| compound | space group | system | theory | remark | result | lab value |
|---|---|---|---|---|---|---|
| KInSe$_2$ | C2/c, no. 15 | - | r2SCAN+rVV10 | - | lattice parameter along the a axis 11.438 Å; length of lattice vector b 11.441 Å; unit cell dimension c 15.463 Å; beta 98.70 deg | - |
| KY(TeO3)2 | Pnma | - | DFT-PBE | - | ΔH$_f$ -1.89 eV per atom | - |
| RbSn$_2$Br$_5$ | I4/mcm, no. 140 | based on the r²SCAN-rVV10 crystal structure | DFT-HSE06 | - | theoretical VBM–CBM gap 3.02 eV | band gap = 3.08 eV (powder, diffuse reflectance) |
| NaCeP$_2$Se$_6$ | P2$_1$/c, no. 14 | - | r2SCAN+rVV10 | - | atomization energy per atom 3.80 eV per atom | - |
| LiCu$_3$TiS$_4$ | P-43m, no. 215 | r2SCAN-optimized structure | DD-RSH-CAM with spin-orbit coupling | - | theoretical VBM–CBM gap 3.23 eV | band gap = 2.23 eV (powder, diffuse reflectance) |
| lithium aluminium oxide (LiAlO$_2$) | P4$_1$2$_1$2, no. 92 | - | PBE0 | - | theoretical VBM–CBM gap 7.28 eV | - |
| tetragonal scheelite bismuth vanadium tetraoxide | - | - | B3LYP | of the electrons alone, at long wavelengths | real part of the refractive index 2.42; n$_{max}$ − n$_{min}$ 0.175 | BiVO4 (phase not stated): refractive index = 2.45 (at 670 nm, mean index) |
| Tl$_2$Hg$_3$Se$_4$ | C2/c, no. 15 | - | r2SCAN+rVV10 | - | ΔH$_f$ -0.33 eV per atom | - |
| Re$_4$Si$_7$ | Cm, no. 8 | - | HSE06+D3 | - | theoretical minimum direct energy gap 0.59 eV | ReSi1.75 (alloy, triclinic, P1): smallest direct gap = 0.36 eV (298 K, optical measurements) |
| α-iron(II) orthosilicate | - | - | HSEsol | - | cell volume per atom 10.7 Å^3/atom | volume = 10.94 Å³/atom (153 K, diffraction) |
| alunite (KAl$_3$(SO$_4$)$_2$(OH)$_6$) | - | - | vdW-DF2, Reuss's bound, as under hydrostatic pressure | - | compression modulus 54 GPa | - |
| Tl$_6$SI$_4$ | P4/mnc, no. 128 | based on the r²SCAN-rVV10 crystal structure | DFT-HSE06 | - | theoretical VBM–CBM gap 2.05 eV | band gap = 2.04 eV |
| potassium enneahydridorhenate (K$_2$ReH$_9$) | P-62m, no. 189 | - | optB88-vdW | - | cell volume per atom 11.8 Å^3/atom | volume = 12.23 Å³/atom (diffraction) |
| CsGdHgSe$_3$ | Cmcm, no. 63 | - | vdW-DF3-opt2 | - | ΔH$_f$ -1.27 eV per atom | - |
| BaHgS$_2$ | Pmc2$_1$, no. 26 | based on the r²SCAN-rVV10 crystal structure | G0W0 and the Wannier-Mott model, for the lowest exciton, which may be dark or indirect | with the binding by the Wannier–Mott model | theoretical optical gap 2.12 eV | - |
| BaV2O5(SeO3) | Pnma | on the r2SCAN structure | r2SCAN with independent particles and HSE06's gap, where absorption reaches 1 per μm | by direct transitions alone, 0.13 eV above the indirect gap | theoretical optical gap 3.38 eV | band gap = 2.13 eV (powder, UV-vis diffuse reflectance) |
| palladium thiophosphate (Pd$_3$P$_2$S$_8$) | P-3m1, no. 164 | based on the r²SCAN-rVV10 crystal structure | G0W0@PBE | - | theoretical VBM–CBM gap 2.46 eV | optical gap = 2.2 eV (trigonal, approximate) |
| Heusler Co$_2$TiGa | - | - | rVV10 | - | cell volume per atom 12.6 Å^3/atom | volume = 12.47 Å³/atom (diffraction) |
| rock-salt vanadium(II) oxide | Fm-3m, no. 225 | geometry: r2SCAN+U | G0W0@HSE06 with spin-orbit coupling | - | theoretical VBM–CBM gap 3.29 eV | - |
| Sm$_4$GaSbS$_9$ | Aea2, no. 41 | - | PBE0 | 4f levels left out | theoretical VBM–CBM gap 3.77 eV | band gap = 2.23 eV (orthorhombic) |
| powellite (calcium molybdenum oxide) | - | - | r2SCAN+rVV10 | - | theoretical minimum direct energy gap 3.78 eV | band gap = 4.76 eV (single crystal, optical absorption edge) |
| cubic columbium carbide | - | - | RPBE | - | net spin moment 0.00 μ_B/atom | - |
| disodium telluride (Na$_2$Te) | Fm-3m, no. 225 | - | DFT-r2SCAN | - | lattice parameter along the a axis 7.268 Å | a = 7.314 Å (antifluorite) |
| lanthanum magnesium titanate (La$_2$MgTiO$_6$) | P2$_1$/c, no. 14 | r2SCAN-optimized structure | r2SCAN0 | - | theoretical minimum direct energy gap 6.02 eV | - |